{"formula": "body-centered orthorhombic BeH₂", "xc": "BLYP", "atomic volume [Å^3/atom]": 8.8, "lab value": "volume = 8.09 Å³/atom (diffraction)"}
{"formula": "RbSb", "sg": "P212121", "case": "on the r2SCAN+rVV10 structure", "xc": "LC-ωPBE", "calculated Eg^dir [eV]": 5.25, "lab value": "band gap = 0.88 eV"}
{"formula": "Ca3 Ga3 O14 Si2 Ta1", "sg": "P321, no. 150", "xc": "r2SCAN+D4", "calculated Eg^dir [eV]": 4.88}
{"formula": "weissbergite (TlSbS₂)", "sg": "P1̄, no. 2", "case": "r2SCAN+rVV10 optimized structure", "xc": "HISS", "calculated Eg^dir [eV]": 2.10, "lab value": "smallest direct gap = 1.69 eV (300 K, reflectivity)"}
{"formula": "B1 Co1", "sg": "Pnma, no. 62", "xc": "r2SCAN+rVV10", "E_f [eV atom⁻¹]": -0.30}
{"formula": "hcp Cd", "xc": "BEEF-vdW", "atomic volume [Å^3/atom]": 23.7, "lab value": "volume = 21.59 Å³/atom (diffraction)"}
{"formula": "Nd4InSbS9", "sg": "P43212", "case": "on the r2SCAN structure", "xc": "mTASK", "remark": "4f levels left out", "calculated Eg^dir [eV]": 3.55}
{"formula": "half-Heusler ZrCoSb", "xc": "HSE06+D3", "elastic modulus C33 [GPa]": 344, "elastic modulus C44 [GPa]": 86.1, "elastic modulus C66 [GPa]": 86.1}